Calculated properties

Compound & Space group & Functional & Atomic volume [Å³/atom] & observed \\
\hline
LiZnSb & F-43m & r2SCAN+rVV10 & 20.1 & - \\
Nb3GeN & Cmcm & r²SCAN & 14.5 & - \\
hcp Mg & P63/mmc & r²SCAN & 22.4 & volume = 23.79 Å³/atom (diffraction) \\
Li$_2$SiF$_6$ & P321 & r2SCAN+rVV10 & 9.4 & - \\